DFT results

formula, space group, system, theory, remark, result, lab value
cubic BaZrO3, Pm-3m, -, PBE0, -, low-frequency dielectric constant 53.7, "static permittivity = 40 (ceramic, at 7 GHz)"
rocksalt barium monoxide, -, structure from r2SCAN relaxation, HSE06 hybrid DFT, -, computed Eg (direct) 3.32 eV, "smallest direct gap = 3.98 eV (NaCl type, single crystal, 2 K, direct gap at X point)"
AlB2-type vanadium diboride, "P6/mmm, no. 191", -, "PET-OMat (a learned potential that was trained on PBE), at its own relaxed structure and not DFT's", -, cell volume per atom 7.9 Å^3/atom, "volume = 7.93 Å³/atom (295 K, diffraction)"
vanadyl molybdate, "P4/n, no. 85", -, rev-vdW-DF2, -, V spin moment 0.48 μB, "ordered moment = 0.41 μB (for V, 2 K, neutron powder diffraction)"
zincblende indium(III) arsenide, -, lattice parameters and atomic positions from r2SCAN+rVV10, G0W0@HSE06, -, computed Eg (direct) 0.51 eV, band gap = 0.36 eV (zinc blende)
Zr5Pb3, P63/mcm, -, HSE06 hybrid DFT, -, ΔHf -0.40 eV atom⁻¹, "formation enthalpy = -404 kJ/mol (give or take 0.032, by direct synthesis calorimetry)"
Fe2VSn, "Fm-3m, no. 225", -, r²SCAN+rVV10, -, lattice parameter a 6.015 angstrom, a = 5.959 Å (diffraction)
C14 ScFe2, -, -, LAK, -, lattice parameter a 5.118 angstrom; cell parameter along the c axis 8.404 angstrom, "a = 4.953, c = 8.093 Å (C14 MgZn2 type, polycrystal, X-ray diffraction)"
1T-titanium(IV) sulfide, -, -, r²SCAN0, -, computed bandgap 1.56 eV, "band gap = 0.2 eV (approximate, degenerate semiconductor)"
phenacite-type zinc orthogermanate, -, -, vdW-DF3-opt2, -, ΔHf -1.68 eV atom⁻¹, -
orthorhombic platinum monogermanide, -, -, SCAN, -, cell volume per atom 16.0 Å^3/atom, volume = 16.14 Å³/atom (diffraction)
2H-WSe2, P63/mmc, -, PBE0, the highest of several in any direction, LO phonon frequency at Γ 321 1/cm, -
beta-strontium carbodiimide, -, -, HSE06 hybrid DFT, -, computed bandgap 4.34 eV, -
cubanite (CuFe2S3), Pnma, -, RPBE, -, C33 90.3 GPa; C44 24.2 GPa; C66 17.9 GPa, -
1T-SnSe2, P-3m1, -, vdW-DF3-opt2, -, lattice parameter a 3.859 angstrom; cell parameter along the c axis 6.047 angstrom, "a = 3.811, c = 6.136 Å (diffraction)"
C40 vanadium disilicide, -, -, BEEF-vdW, -, "sound velocity, longitudinal 9.02 km s⁻¹; transverse sound speed cT 5.69 km s⁻¹; ΘD 798 K", "longitudinal speed of sound = 8.757 km/s (ultrasonic), transverse speed of sound = 5.54 km/s (by ultrasonic measurement), Debye temperature = 660 K (calorimetric, low-temperature specific heat)"